{"compound": "half-Heusler NbIrGe", "space_group": "F-43m, cubic", "method": "r2SCAN+rVV10", "formation enthalpy [eV per atom]": -0.71}
{"compound": "ReB2-type WB2", "space_group": "P6_3/mmc, hexagonal", "system": "spin-orbit: if heavy", "method": "Eliashberg theory (on r2SCAN's linear response, with PBEsol's spin-orbit correction)", "Tc (iso. Eliashberg, r2SCAN, incl. any SOC correction) [K]": 0.0, "anisotropic Eliashberg Tc (r2SCAN, with any spin-orbit correction) [K]": 0.0, "electron-phonon coupling strength": 0.14, "ω_log [meV]": 33.0, "electronic heat capacity coefficient calculated with r2SCAN, after any correction for spin-orbit interaction [mJ/(mol K²)]": 0.90, "λ⟨ω²⟩ (r2SCAN, with any SOC correction) [meV²]": 384}
{"compound": "Be2 C4 Ti1 W2", "space_group": "R-3m, rhombohedral", "system": "no spin", "method": "DFT-HSE06", "formation enthalpy [eV per atom]": -0.40}
{"compound": "Ba3 O1 Si1", "space_group": "P6_3/m, hexagonal", "method": "DFT-HSE06", "calculated energy band gap [eV]": 1.13, "measured": "Ba3 O1 Si1 (orthorhombic inverse perovskite, Pnma): band gap = 0.62 eV (ceramic, 300 K, diffuse reflectance)"}
{"compound": "Br2 Pd1", "space_group": "R-3, rhombohedral", "method": "phonons at Γ and the response to a field (r2SCAN)", "AMSET input static dielectric constant ε0": 6.9, "effective polar phonon frequency in energy units [meV]": 19}
{"compound": "YCuSn", "space_group": "P63mc", "method": "DFT-r2SCAN", "formation enthalpy [eV per atom]": -0.67}
{"compound": "Ag2PdO3", "space_group": "C2/m", "method": "AMSET without the carriers' screening of phonons (r2SCAN's bands fitted to HSE06's, with spin-orbit coupling)", "AMSET electron drift mobility at T = 900 K [cm² V⁻¹ s⁻¹]": 17, "peak n-type thermoelectric power factor S²σ at 900 K from AMSET [μW/(cm K²)]": 26.1, "AMSET-predicted Seebeck coefficient α at 900 K for 10¹⁹ cm⁻³ electron doping [uV/K]": -487, "maximum figure of merit zT under electron doping at 900 K using an assumed lattice thermal conductivity": 1.36, "μe (AMSET, 900 K, second-best axis) [cm² V⁻¹ s⁻¹]": 14, "inverse electron lifetime due to polar phonons in the impurity-free crystal at 900 K [per ps]": 98.7}
{"compound": "Fe3 Mn1 O5", "space_group": "Cmcm, orthorhombic", "method": "r2SCAN+U", "remark": "the magnetic order is undecided", "maximum atomic magnetic moment μ_max [Bohr magnetons]": 4.15, "μ_0M_s [T]": 0.00, "magnetic energy difference ΔE = E_other − EFM (lowest-energy other order) [meV per magnetic atom]": -111}